Crystal & Symmetry & Case & experiment & Theory & Remark & Result \\
\hline
L12 Ga$_{3}$Sc & - & - & - & r²SCAN & without LO-TO splitting & highest zone-center phonon 257 cm⁻¹ \\
orthorhombic MoS$_{4}$Se$_{4}$W$_{3}$ & No. 25 & - & - & rev-vdW-DF2 & - & computed smallest direct gap 0.768 eV \\
rhombohedral NaS$_{2}$Y & No. 166 & - & - & HSE & - & computed smallest direct gap 4.202 eV \\
W2Mo2S5Te3 & Cm & +0.75% biaxial strain in the (010) plane & - & PBE+D3(BJ) & doubtful & electron effective mass 0.66 electron masses \\
Zr3N2 & R-3c & +1.2% shear strain between [0001] and [1-100] & - & GGA-PBE & - & density of states within about 0.2 eV of the Fermi level 0.423 states/eV per atom; energy relative to the unstrained cell 0.769 meV/atom; shear stress 1.392 GPa \\
orthorhombic As$_{2}$GaIn$_{2}$N & No. 44 & - & - & LDA & - & density of states within about 0.2 eV of the Fermi level 0.111 states/eV per atom \\
Pb2FeNbO6 & P4/mmm & - & - & r²SCAN & - & volume 12.8 Å³ per atom \\
beta-P$_{4}$S$_{5}$ & - & shear strain of +5.4% between the [100] and [010] directions & - & r2SCAN+D3(BJ) & doubtful & electron effective mass 0.84 electron masses \\
orthorhombic AsBrInTl & No. 69 & (100) biaxial strain, ε = +1% & - & GGA-PBEsol & - & volume 28.2 Å³ per atom \\
cubic CsO$_{6}$Se$_{2}$ & No. 227 & - & - & MACE-MPA-0 (machine-learned potential) & without LO-TO splitting & highest zone-center phonon 481 cm⁻¹ \\
cubic Co$_{2}$FeSi & No. 225 & - & saturation moment per atom = 1.492 μB (L2_1 Heusler, 5 K, SQUID magnetometry) & GGA-PBE & - & magnetic moment 1.37 μB per atom \\
VNbS4 & P-6m2 & - & - & r²SCAN & doubtful & spin polarisation near the Fermi level 10.10 % \\
Cd4HgSe5 & I-4m2 & +2% biaxial strain in the (100) plane & - & GGA-PBEsol & - & energy relative to the unstrained cell 5.058 meV/atom; mean in-plane stress, positive in tension 1.521 GPa \\
monoclinic CoRh & No. 12 & at the lattice parameters of RuRh & - & GGA-PBEsol & - & magnetic moment 1.24 μB per atom \\
VTaN2 & P-3m1 & - & - & MACE-MPA-0 (machine-learned potential) & - & lowest optical phonon at the zone centre (negative if imaginary) 109.8 cm⁻¹ \\
tetragonal Ba$_{3}$O$_{9}$Ru$_{2}$Zr & No. 123 & - & - & MACE-MPA-0 (machine-learned potential) & - & formation energy -2.36 eV per atom \\
NaGaSe2 & I4/mcm & - & - & GGA-PBEsol & - & volume 22.5 Å³ per atom \\
hexagonal O$_{7}$P$_{2}$Si & No. 176 & (0001) biaxial strain, ε = +3% & unstrained O7P2Si (cubic, Pa-3): highest zone-centre phonon = 1234 cm⁻¹ (polycrystal, Ag mode, Raman spectroscopy) & SevenNet-0 (machine-learned potential) & without LO-TO splitting & highest zone-center phonon 1196 cm⁻¹ \\
trigonal Fe$_{2}$MnNi$_{9}$ & No. 164 & - & - & PET-OMat-S (machine-learned potential) & - & formation energy -0.10 eV per atom \\
GaAlPSb & Pmm2 & - & - & GGA-PBEsol & - & shear modulus (Hill average) 37.14 GPa; Young's modulus (Hill average) 93.83 GPa; Poisson's ratio (Hill average) 0.263; Vickers hardness (empirical estimate) 5.608 GPa; longitudinal speed of sound in a polycrystal 5.211 km/s \\
monoclinic BN$_{2}$Sb & No. 12 & - & - & LDA & - & density of states within about 0.2 eV of the Fermi level 0.146 states/eV per atom \\
CuNi4FeS8 & F-43m & - & - & GGA-PBEsol & - & density of states within about 0.4 eV of the Fermi level 0.581 states/eV per atom \\
rhombohedral NNa$_{2}$NbO$_{6}$ & No. 155 & - & - & GLLB-SC & - & computed smallest direct gap 4.724 eV \\
orthorhombic Ga$_{2}$O$_{5}$Si & No. 62 & - & - & SevenNet-0 (machine-learned potential) & - & lowest optical phonon at the zone centre (negative if imaginary) 80.69 cm⁻¹ \\